With PBEsol, we obtain for MnLiO2 (Fddd, No. 70) ((001) in-plane biaxial strain of -1.5%) an atomic volume of 8.9 Å3/atom. As measured, unstrained MnLiO2 (Pmmn) has a volume of 9.23 Å³/atom (diffraction).
Calculations on CrTiCN (P4/mmm, No. 123) with LAK (remark: not the ground state) yield an atomic volume of 9.8 Å3/atom.
With GFN1-xTB (tight binding), we obtain for SnSi2Ge3 (Cm, No. 8) (Imm2 atomic arrangement) an atomic volume of 24.4 Å3/atom.
Calculations on rhombohedral MoS2 with optB88-vdW yield an atomic volume of 18.4 Å3/atom. When it is measured, the volume is 17.73 Å³/atom (diffraction).